NaPuCO5 (P63/mmc) by PBE0 -> largest local magnetic moment (spin contribution) 2.430 μB
TmBi2O4Cl (P4/mmm) by HISS -> largest local magnetic moment (spin contribution) 1.949 μB
AgCoRhF6 (P312) by DFT-PBEsol -> largest local magnetic moment (spin contribution) 2.599 μB, median energy of optical transitions 5.216 eV
MnTe (P63/mmc) by HSEsol (remark: not the ground state) -> largest local magnetic moment (spin contribution) 4.263 μB; vs observed: ordered moment 4.62 μB (for Mn, at 2 K, by neutron diffraction, on a single crystal)
MnS6F2 (C2/m), -2.4% biaxial strain in the (010) plane by r2SCAN+SOC -> largest local magnetic moment (spin contribution) 4.538 μB, maximum on-site orbital magnetic moment (absolute value) 0.000 μB
Rb2KCrI6 (P-3m1) by DFT-PBEsol -> largest local magnetic moment (spin contribution) 2.987 μB
MnTiO3 (Pnma) by DFT-PBEsol (remark: not the ground state) -> largest local magnetic moment (spin contribution) 4.361 μB; vs observed: MnTiO3 (I, R-3): ordered moment 4.55 μB (for Mn, neutron diffraction)
Rb2AgHoF6 (P4/mmm) by DFT-HSE06 -> largest local magnetic moment (spin contribution) 3.929 μB